| formula | symmetry | case | method | remark | result | experiment |
|---|---|---|---|---|---|---|
| Cs3Hg3P2 | R-3m, #166 | - | HSE06 | - | calculated band gap 0.00 eV | - |
| P4S3 (phosphorus sesquisulfide) | R-3m, #166 | - | SevenNet-l3i5 (machine-learned potential) | doubtful: it includes the strain energy of another functional's geometry | formation energy 0.12 eV per atom | P4S3 (Pnma): formation enthalpy = -154.81 kJ/mol, or -0.22921 eV/atom |
| Ag2LaYS4 | I-4m2 | - | HSE06 | - | volume 23.9 Å³ per atom | - |
| W2P3 | C2/m, #12 | in the W2As3 lattice | r2SCAN | - | density of states within about 0.2 eV of the Fermi level 0.399 states/eV per atom | - |
| In5As3S3 | Pmm2, #25 | - | r2SCAN | - | onset of strong absorption (10 per μm) 2.313 eV; reflectance at 589 nm 28.12 %; refractive index at 589 nm 3.220; extinction coefficient at 589 nm 0.335; refractive index at 193 nm 1.656; extinction coefficient at 193 nm 2.087 | - |
| Sc2LiAgSe4 | Ima2, #46 | - | HSE06 | - | volume 21.5 Å³ per atom | - |
| CaWO4 (calcium tungsten oxide) | P2/c, #13 | - | r2SCAN | - | volume 12.9 Å³ per atom | CaWO4 (I41/a): volume = 13.03 Å³/atom (diffraction) |
| CdZrN2 | I41/amd, #141 | - | HSEsol | - | calculated smallest direct gap 2.650 eV | - |
| GaB5P6 | P3m1, #156 | (10-10) in-plane biaxial strain of -1.5% | PBEsol | - | volume 12.4 Å³ per atom | - |
| Pb6SnSSe6 | R3m, #160 | - | PBEsol0 | - | calculated band gap 0.88 eV | - |
| Nb2Ag | Fmmm | - | PET-OMAD-S (machine-learned potential) | - | volume 17.2 Å³ per atom | - |
| FeSbSe | P21/c | -1.2% biaxial strain in the (001) plane | PBEsol | doubtful | electron effective mass 0.76 electron masses | - |
| B6N5Sb | Cm | - | PET-OMAD-S (machine-learned potential) | - | lowest optical phonon at the zone centre (negative if imaginary) -247.9 cm⁻¹ | - |
| C3H20N4O10 | Fmm2, #42 | external pressure of 2 GPa | r²SCAN+D3(BJ) | - | lattice constant a 6.676 Å; lattice constant b 15.58 Å; lattice constant c 10.45 Å; density 1.664 g/cm³; mean distance to the nearest neighbour 1.090 Å; shortest distance from O to its first shell of neighbours 0.976 Å | C3H20N4O10 (Fmm2): a = 7.192, b = 15.891, c = 10.491 Å (diffraction, on the paper's own axes) |
| GeS2 (germanium(IV) sulfide) | P3121, #152 | - | r2SCAN | doubtful: it includes the strain energy of another functional's geometry | formation energy -0.32 eV per atom | GeS2 (phase not stated): formation enthalpy = -125.4 kJ/mol (298 K) |
| Zr2Ta3Cr | R-3m, #166 | [1-100] axis strained uniaxially by +2.4% | r2SCAN | - | mean transverse strain -0.771 % | - |